DFT results

compound & symmetry & case & method & remark & result & observed \\
\hline
Ti$_2$V$_4$O$_9$ & P$\bar{3}$c1 & - & r²SCAN+U, with HSE06's ε∞ & - & highest Γ-point phonon frequency including LO–TO splitting 726 cm-1; largest principal refractive index 3.73 & - \\
AgTaWO$_6$ & R3 & - & the Bethe-Salpeter equation for an X-ray absorption spectrum (on r²SCAN's bands) & at one of O's 2 sites & O K-edge XANES first-peak cross section (BSE) 1.75 Mb & - \\
TiCu$_5$ & P$\bar{6}$2m & - & r2SCAN & - & formation energy -0.03 eV atom⁻¹ & - \\
Ba$_5$CrN$_5$ & C2/m & - & r2SCAN & - & electronic contribution to the dielectric constant from r2SCAN 11.27 & - \\
KBaYB6O12 & R3 & (0001) surface & r2SCAN & - & γ$_{surf}$ 0.45 J m-2 & - \\
perovskite CaSnO$_3$ & - & - & a photodiode's simulation (drift-diffusion, with HSE06's gap and AMSET on r²SCAN's bands) & - & photodiode 3 dB bandwidth 8.88 GHz; bandwidth-efficiency product (BEP) 8.88 GHz; saturation current density J$_{sat}$ 1722.6 A/cm²; photodiode quantum efficiency (QE) at 266 nm 100 % & - \\
LiCrTiO$_4$ & Imma & - & Meep, on r²SCAN+U with the gap of HSE06 & - & extinction ratio of the wire grid at 248 nm 4.3 dB; wire-grid polarizer transmittance at 248 nm 86 % & - \\
BiO$_2$ & C2/c & (110) facet & r²SCAN+rVV10 & - & E$_{vac}$ − E$_{VBM}$ 5.13 eV & - \\
TcAlSi & I4mm & - & r2SCAN & - & shear modulus 168 GPa; Young modulus 396 GPa & - \\
V$_{13}$Re$_2$ & P$\bar{1}$ & (011) facet & r2SCAN & - & work function φ 4.00 eV & - \\
Ga$_5$As$_3$Se$_3$ & Pmm2 & - & evGW0 from r²SCAN & - & evGW0 direct band gap 1.84 eV & Ga2.5As1.5Se1.5 (alloy, sphalerite, F-43m): band gap = 1.6 eV (conductivity and Hall vs temperature) \\
stannite Cu$_2$HgGeTe$_4$ & I$\bar{4}$2m & - & r2SCAN & - & e-ph coupling parameter for 0.05 doped holes per atom using the r²SCAN functional 0.144; r2SCAN logarithmically averaged phonon energy ħω_log at a doping of 0.05 holes per atom 8.1 meV; superconducting critical temperature T$_c$ at a hole doping of 0.05 per atom (anisotropic theory, r2SCAN) 0.0 K; r2SCAN-calculated critical temperature for superconductivity at a hole doping level of 0.05 per atom 0.0 K & - \\
chalcopyrite CuGaTe2 & I-42d & - & HSE06's gap, shifted by Allen-Heine-Cardona theory (r²SCAN) and a learned potential's expansion (of a structure that only it relaxed) & - & renormalized bandgap at 300 K with phonons from r²SCAN 1.22 eV & - \\
chalcopyrite CuAlTe$_2$ & - & temperature: 300 & Boltzmann equation in r²SCAN & - & r2SCAN BTE lattice thermal conductivity at 300 K, averaged over x, y and z 9.85 W m⁻¹ K⁻¹; lowest principal lattice thermal conductivity at 300 K from the phonon Boltzmann equation with r2SCAN force constants 9.75 W m⁻¹ K⁻¹; κ$_L$,max/κ$_L$,min at 300 K (r2SCAN, BTE) 1.02; mean relative phonon linewidth at 300 K (BTE, r2SCAN) 1.07 %; fractional contribution of intermode tunnelling to κ$_{ph}$ at T = 300 K from the phonon Boltzmann equation in r2SCAN 1.13 % & thermal conductivity = 5.6 W/(m K) (300 K, less the electrons' part) \\
Cu$_2$CoSiO$_5$ & C2/m & - & r²SCAN+U with independent particles and r²SCAN+U's gap, where absorption reaches 1 per μm & - & photon energy at which the absorption coefficient reaches 1 μm⁻¹ 2.07 eV & - \\
ScMgGa$_2$ & P4/mmm & - & r2SCAN & - & maximum on-site magnetic moment 0.31 μ_B; J$_s$ 0.00 T; magnitude of the spin polarisation of the Fermi-level density of states 0.00 %; lowest energy among non-FM spin configurations, referenced to FM -13 meV per magnetic atom & - \\
Cs$_4$PaO$_5$ & I4 & (112) facet & r2SCAN & - & γ$_{surf}$ 0.30 J m-2 & - \\
Mn$_2$Ti$_3$O$_8$ & C2/m & - & r²SCAN+U & - & maximum on-site magnetic moment 4.22 μ_B; J$_s$ 0.00 T; lowest energy among non-FM spin configurations, referenced to FM -2 meV per magnetic atom & - \\
Ga(IO$_3$)$_3$ & P6$_3$ & - & HSE06 & - & computed electronic band gap 4.91 eV & optical gap = 3.94 eV (at an unstated temperature, by optical measurement) \\
Cu$_4$HfTe$_4$ & P$\bar{4}$3m & - & HSE06 & - & computed min. direct gap 2.33 eV; computed fundamental gap including spin–orbit effects 2.05 eV & - \\
Sr2Pd4In3 & Cmce & - & r2SCAN & - & V/N 21.9 Å^3/atom & - \\
TmMoO$_4$F & P2$_1$/c & - & r²SCAN+rVV10 & - & bulk modulus 102 GPa & - \\
Pd$_3$Ge$_4$ & R$\bar{3}$m & wavelength: 633, thickness: 10 & PBEsol & - & smallest principal value of ħω_p 5.23 eV; ratio of the second-largest to the largest principal plasma energy 1; reflectance (633 nm) 60 %; plasmonic figure of merit −ε′/ε″ at 633 nm 0.39; color coordinate L* 82; a* (+ red, − green) 0.00 & - \\
Sr$_3$MoN$_4$ & C2/c & (100) facet & r2SCAN & - & γ$_{surf}$ 0.95 J m-2 & - \\